First-principles data

formula  space group  system  method  result  experimental value
KI (potassium iodide)  P6$_{3}$/mmc, hexagonal  at 1 GPa  DFT-PBE  isotropic shear modulus μ (Hill approximation) 6.14 GPa; aggregate Young's modulus Y (VRH) 16.26 GPa; elastic stiffness coefficient c$_{11}$ 20.03 GPa; elastic stiffness coefficient c$_{12}$ 13.04 GPa; elastic stiffness coefficient c$_{13}$ 11.68 GPa  KI (Fm-3m) at ambient pressure: shear modulus = 5.96 GPa, Young's modulus = 14 GPa
AlGaTi$_{2}$  Cmmm, orthorhombic  -0.75% biaxial strain in the (100) plane  DFT-PBEsol  ε$_{zz}$ (z normal to the (100) plane) 0.568 %  -